DFT results

Task: estimate the r2SCAN meta-GGA result for YScVAsO8 [I-4m2].
Answer: atomic volume 12.5 A^3/atom

Task: estimate the r2SCAN meta-GGA result for BaAl2O4 (barium aluminate) [#40].
Answer: unit-cell edge length a 8.807 Å, cell length b 9.123 Å and lattice constant c 5.171 Å

Q: What does HSE06 hybrid DFT give for CsScS2 [#194]?
A: The calculated VBM–CBM gap is 2.69 eV.

Task: estimate the BEEF-vdW result for a Sc_Ta center (site 1 of 2) in 4Hb-tantalum diselenide [#194] (1 in every 16 substituted) (remark: doubtful: the cells may differ in a second way, such as a distortion that only some of them made, so their differences needn't come from the stated change).
Answer: mean density of states in a window of roughly ±0.4 eV centred on EF 0.534 states/eV per atom

Task: estimate the optB86b-vdW result for a neutral Vac_Pt center in PtZn3 [#221] (supercell size: 32 atoms, chemical potential limit: Zn-rich) (remark: doubtful: it includes the strain energy of another functional's geometry).
Answer: E_form 0.21 eV

Task: estimate the HSE06 hybrid DFT result for a Sr_Ba center in LiBaP [#187] (1 in every 8 substituted) (remark: doubtful: it includes the strain energy of another functional's geometry).
Answer: substitutional energy 0.10 eV

Task: estimate the mBEEF result for a neutral F vacancy in SrZn2F6 [P-31m] (27-atom cell, from the pure elements) (remark: doubtful: it includes the strain energy of another functional's geometry).
Answer: E_form 5.78 eV

Task: estimate the r2SCAN meta-GGA result for Co substituting for Mn in MnPd5S [P4/mmm] (1 in 4).
Answer: substitutional energy 1.58 eV

Task: estimate the r2SCAN+SOC result for a neutral Zn vacancy in ZrZnGa2 [P4/mmm] (32-atom cell, from the pure elements) (remark: doubtful).
Answer: E_form 0.70 eV

Task: estimate the DFT (PBEsol) result for MgCd2Se3(11-20) surface [#164] (7.9 Å thick film).
Answer: ionisation energy 5.04 eV

Q: What does r2SCAN meta-GGA give for a neutral In-on-Cu antisite in AgCu4In [F-43m] (24-atom cell)?
A: The mean density of states in a window of roughly ±0.4 eV centred on EF is 0.330 states/eV per atom.

Task: estimate the DFT (PBEsol) result for Mg3Y4Ru2 [P2/m].
Answer: Debye temperature from elastic constants 246.9 K

Task: estimate the r2SCAN-L result for a neutral Vac_Ta center in ScTaO4 (scandium tantalate) [#10] (calculated in a cell of 24 atoms) (remark: doubtful: the cell, or its vacuum, may be too small for this result).
Answer: net spin magnetic moment per cell 3 μ_B and largest on-site spin moment 0.783 μ_B

Task: estimate the r2SCAN+D3(BJ) result for a neutral Ag_i center in CsAg3F6 [#1] (30-atom supercell, referenced to the pure elements) (remark: doubtful: it includes the strain energy of another functional's geometry).
Answer: E_form -0.33 eV

Q: What does HSE06 hybrid DFT give for a neutral Zr vacancy in Sc2ZrCoCu2Al3 [Amm2] (36-atom cell, from the pure elements) (remark: doubtful: it includes the strain energy of another functional's geometry)?
A: The E_form is 3.49 eV.

When CoPd (alloy, Fm-3m) is measured, the ordered moment is 2 μB (for Co, neutron diffuse scattering).
Task: estimate the DFT-LDA result for CoPd [#156].
Answer: mean density of states in a window of roughly ±0.4 eV centred on EF 1.141 states/eV per atom, near-EF spin polarization -59.58 % and largest on-site spin moment 1.905 μ_B